First-principles data

CdAu2Sc (space group Fm-3m) by HSE06 => density of states N(E) averaged over approximately EF ± 0.2 eV 0.415 states/eV per atom, average Fermi velocity 8.747 10⁵ m/s
Li2KP (space group R-3m) by PBEsol => me* 0.23 mₑ
CuCdY (space group I4mm) by PBEsol => cell volume per atom 20.0 Å³/atom
TiSi4C5 (space group I-4m2) by optB88-vdW (remark: doubtful: it includes the strain energy of another functional's geometry) => formation energy per atom -0.24 eV/atom
barium silicide (space group P63/mmc) by r2SCAN => cell volume per atom 25.3 Å³/atom [measured: BaSi2 (P-3m1): volume 25.20 Å³/atom (diffraction)]
Cu3Au-type Pt3Zr, +1.5% biaxial (001) strain at constant perpendicular cell length by LDA => density of states N(E) averaged over approximately EF ± 0.2 eV 0.160 states/eV per atom, average Fermi velocity 3.849 10⁵ m/s, E_strained − E_unstrained 11.75 meV/atom, average in-plane normal stress (+ tensile, − compressive) 8.117 GPa
ordered Ba0.5Sr0.5Cl2 (space group R-3m) by r2SCAN => theoretical bandgap 5.93 eV
Sc2TiGaC (space group P4/mmm) by LDA => density of states N(E) averaged over approximately EF ± 0.2 eV 0.488 states/eV per atom